Calculated properties

compound, space group, case, theory, remark, magnetic moment per atom [μB/atom], experimental value
CoPtNi, P4/nmm, -, PBEsol, doubtful, 0.89, -
FeNi3B4, Amm2, "(010) surface, 7.1 Å film", PBEsol, -, 0.13, -
ilmenite NiTiO₃, -, -, PBE, -, 0.40, "saturation moment per atom 0.446 μB (in a saturating field, 1.5 K, pulsed-field magnetisation)"
TiTaO₄, "P2₁/c, monoclinic", -, HSEsol, -, 0.17, -
β-Co, -, "(111) surface plane, slab thickness = 6.0 Å", WC, -, 1.66, -
Mn₂SbPSe₆, "R3, rhombohedral", "2D slab, 2-layer", LDA, -, 0.80, -
FeNiO2, P4/mmm, -, revTPSS, -, 1.50, -
Ru₃HgB, "Pm3̄m, cubic", -, MS2, -, 0.35, -
NiFe, "Pmma, orthorhombic", "(001) surface plane, slab thickness = 17.2 Å", r2SCAN, -, 1.83, -
Fe, "Fm3̄m, cubic", "(111) surface plane, slab thickness = 9.8 Å", PBE, doubtful, 0.36, -
FePt₂Hg, "P4/mmm, tetragonal", "(110) surface plane, slab thickness = 8.1 Å", r2SCAN, -, 0.96, -
MnFePdNi, "P4mm, tetragonal", "(110) surface plane, slab thickness = 7.6 Å", PW91, -, 1.96, -
β-Mn₂V₂O₇, "C2/m, monoclinic", -, HSE03, -, 0.91, -
Ti2TaVO8, P1, -, PBE, -, 0.17, -
NiAs-type CrSb, -, -, AM05, -, 1.26, -
CrMoB₄, "Immm, orthorhombic", -, PBEsol, -, 0.24, -
L21 Co₂FeAl, -, "(110) surface plane, slab thickness = 4.0 Å", PBEsol, -, 1.20, -
inverse Heusler Mn2CoAl, F-43m, "(110) surface, 6.0 Å film", SCAN, -, 2.01, -
CoCu₂, "I4/mmm, tetragonal", "(001) surface plane, slab thickness = 11.2 Å", PBE, -, 0.56, -
Ce2O3, P-3m1, "(0001) surface, 5.9 Å film", revPBE, -, 0.40, -
Co₂CuAu₃In₆, "P2/m, monoclinic", -, PBEsol, doubtful, 0.12, -
α-MoCl3, C2/m, "sheet, 2 layers", LDA, -, 0.11, -
CrFeBr₆, "R3, rhombohedral", "2D slab, 1 layer thick", LDA, not the ground state, 1.00, -
MnSb2F12, P-1, -, r²SCAN+rVV10, -, 0.33, -
ZnCdCu₂F₈, "I422, tetragonal", -, LDA+U, -, 0.17, -
PtCu2Al2, -, "(001) film, about 13 Å thick ({110} on the underlying tetragonal axes), with Co for the outermost Cu", AM05, -, 0.10, -
FeNiB, "Fmmm, orthorhombic", "(110) surface plane, slab thickness = 3.6 Å", r2SCAN, -, 0.90, -
CoNi₂, "P3̄m1, trigonal", "(0001) surface plane, slab thickness = 12.0 Å", PBEsol, -, 1.01, -
half-Heusler MnPtSb, -, "(110) surface plane, slab thickness = 11.0 Å", BLYP, -, 1.34, -
NbV3S4Se4, -, sheet, RPBE, doubtful, 0.25, -
MnPS₃, -, 2D slab, PBEsol, not the ground state; doubtful, 0.98, -
Mn₂PdNi, -, "(110) slab, ~8 Å thick, indexed on the ordered crystal's axes, outermost Mn replaced by Cr", PBE, -, 2.10, -